Computed values

ZnS in P63mc, +1.2% uniaxial strain along [11-20] / r2SCAN / lattice parameter a: 3.807 angstrom / c lattice constant: 43.48 angstrom / ρ<sub>calc</sub>: 4.117 g/cm3 / ⟨d<sub>NN</sub>⟩: 2.333 angstrom / shortest S nearest-neighbour distance: 2.332 angstrom / maximum first-shell bond length around sulfur: 2.343 angstrom [experiment: unstrained ZnS (hexagonal, P63mc): density 4.087 g/cm³ (298 K)]
C<sub>7</sub>Si<sub>9</sub> in R3m, under 1 GPa / r²SCAN+rVV10 / lattice parameter a: 2.816 angstrom / c lattice constant: 79.12 angstrom / ρ<sub>calc</sub>: 3.088 g/cm3 / ⟨d<sub>NN</sub>⟩: 1.877 angstrom / shortest Si nearest-neighbour distance: 1.769 angstrom / maximum first-shell bond length around silicon: 3.009 angstrom
Ga<sub>4</sub>SSe<sub>3</sub> in P1, Cm ordering, 39% unlike pairs / HSE06+D3 / lattice parameter a: 3.718 angstrom / lattice constant b: 6.439 angstrom / c lattice constant: 8.419 angstrom / ρ<sub>calc</sub>: 4.667 g/cm3 / ⟨d<sub>NN</sub>⟩: 2.411 angstrom
intermetallic MnIr<sub>2</sub>Zn in R-3m / r2SCAN / lattice parameter a: 4.256 angstrom / c lattice constant: 10.44 angstrom / ρ<sub>calc</sub>: 15.35 g/cm3 / ⟨d<sub>NN</sub>⟩: 2.602 angstrom
Ag<sub>6</sub>GeO<sub>8</sub>S in I4<sub>1</sub>/amd / r2SCAN / lattice parameter a: 6.978 angstrom / c lattice constant: 18.29 angstrom / ρ<sub>calc</sub>: 6.564 g/cm3 / ⟨d<sub>NN</sub>⟩: 1.861 angstrom / shortest Ge nearest-neighbour distance: 1.767 angstrom / maximum first-shell bond length around germanium: 1.767 angstrom [experiment: a = 7.149, c = 18.063 Å (diffraction)]
C<sub>4</sub>H<sub>8</sub>N<sub>2</sub>O<sub>2</sub>Se in P-1, under uniaxial strain of +3% in the [010] direction / HSE06+D3 / lattice parameter a: 5.870 angstrom / lattice constant b: 7.335 angstrom / c lattice constant: 8.638 angstrom / ρ<sub>calc</sub>: 1.902 g/cm3 / ⟨d<sub>NN</sub>⟩: 1.168 angstrom / shortest Se nearest-neighbour distance: 1.890 angstrom
ε-Cu<sub>3</sub>Sn in Pmmn / r2SCAN / lattice parameter a: 4.282 angstrom / lattice constant b: 5.474 angstrom / c lattice constant: 4.800 angstrom / ρ<sub>calc</sub>: 9.130 g/cm3 / ⟨d<sub>NN</sub>⟩: 2.612 angstrom / shortest Sn nearest-neighbour distance: 2.705 angstrom [experiment: a = 4.32, b = 5.49, c = 4.74 Å (diffraction, on the paper's own axes), density 8.9 g/cm³ (orthorhombic Cu3Ti type)]
C<sub>4</sub>H<sub>12</sub>I<sub>4</sub>N<sub>2</sub> in P-1, under 3 GPa / HSE06+D3 / lattice parameter a: 6.295 angstrom / lattice constant b: 7.112 angstrom / c lattice constant: 7.787 angstrom / ρ<sub>calc</sub>: 3.602 g/cm3 / ⟨d<sub>NN</sub>⟩: 1.356 angstrom / shortest H nearest-neighbour distance: 1.030 angstrom [experiment: C4H12I4N2 (P-1): a = 6.519, b = 7.495, c = 8.131 Å (single crystal, 295 K, single-crystal X-ray diffraction, on the paper's own axes)]